Simulation summary

Crystal  Symmetry  Case  experiment  Theory  Remark  Electron effective mass [mₑ]
C$_{7}$H$_{5}$P  #7  +1% [010] uniaxial strain, lateral dimensions fixed  -  r2SCAN meta-GGA  doubtful: the cell may not be fully relaxed  2.34
ordered BaCaZnAs$_{0.5}$P$_{0.5}$Bi  #8  -  -  r2SCAN meta-GGA  -  0.32
Pb3BeSSe3  Cm  -  -  DFT-LDA  -  0.42
carbon dioxide phase III  -  -  -  r2SCAN+rVV10  -  0.71
Mg$_{4}$Zn$_{3}$O$_{7}$  #166  -  -  r2SCAN meta-GGA  -  0.36
Y$_{3}$ScO$_{6}$  #148  -  -  r2SCAN meta-GGA  -  0.59
LiIn2Se3I  Cm  -  -  DFT (PBEsol)  -  0.19
ordered GeS$_{0.2}$Te$_{0.8}$  #44  -  -  DFT-LDA  doubtful  0.23
Al2Ti2O7  C2/c  at 12 GPa  -  r2SCAN meta-GGA  -  1.99
Mg$_{2}$In$_{2}$O$_{5}$  #194  -  -  mTASK  -  0.33
MgBi$_{2}$O$_{4}$  #12  in the CdBi$_{2}$O$_{4}$ lattice  -  PBEsol+D3(BJ)  doubtful  0.51
8H-zinc sulfide  -  biaxially strained by +2.4% in the (11-20) plane  unstrained ZnS (F-43m): electron mass 0.2 m_e (infrared cyclotron resonance in pulsed fields)  N12  -  0.19
tetragonal barium molybdate  -  +3% [100] uniaxial strain, lateral dimensions fixed  -  r2SCAN meta-GGA  doubtful  2.41
CsLuCl2Br2  R3m  -  -  r2SCAN meta-GGA  doubtful  1.79
ZrP$_{2}$O$_{6}$F$_{2}$  #164  -  -  MS0  -  1.12
CsBrF6  R-3m  -1.5% uniaxial strain along [0001]  -  r2SCAN meta-GGA  doubtful  1.98
RbCl$_{2}$  #139  biaxially strained by -1.5% in the (110) plane  -  BEEF-vdW  -  1.62
Cs$_{2}$CaZn$_{2}$S$_{4}$  #12  -  -  r2SCAN meta-GGA  -  0.32
RbNiO$_{6}$I  #149  -  -  LDA+U  -  2.02
Be$_{2}$Mg$_{3}$Se$_{2}$Te$_{3}$  #160  biaxially strained by +2% in the (0001) plane, cell otherwise fixed  -  r2SCAN meta-GGA  -  0.25
Cs$_{2}$ZnSi  #63  biaxially strained by -3% in the (001) plane, cell otherwise fixed  -  HSEsol+SOC  -  0.43
Tl$_{2}$BaPb$_{2}$Te$_{4}$  #12  -  -  HLE17  doubtful  0.34
CdTiTeO6  P-31c  -  -  DFT (PBEsol)  -  0.51
C$_{8}$H$_{18}$N$_{4}$O$_{6}$  #14  1 GPa  -  r2SCAN+rVV10  doubtful: the result may have an error that comes from the set-up or the analysis  5.16
CF4  Cmc21  at 2 GPa  -  r2SCAN+D3(BJ)  -  0.66
alpha-zinc phosphide  -  -  -  DFT (PBEsol)  doubtful: the gap is so narrow that the bands may be inverted  0.15
Al$_{2}$CS  #122  -  -  HSEsol  -  0.31
C$_{7}$H$_{5}$BrO$_{2}$  #4  -  -  DFT-LDA  -  4.22
C10H6Cl2N2S2  P-1  at 4 GPa  -  PBEsol+D3(BJ)  -  0.78
ordered PbCdS$_{1.5}$Te$_{0.5}$  #38  -  -  AM05  -  0.39
SrH$_{2}$F$_{4}$  #70  in the CaH$_{2}$F$_{4}$ lattice  -  r2SCAN meta-GGA  -  0.56
C$_{2}$H$_{7}$N$_{3}$O$_{2}$  #2  3 GPa  -  MS1  -  2.99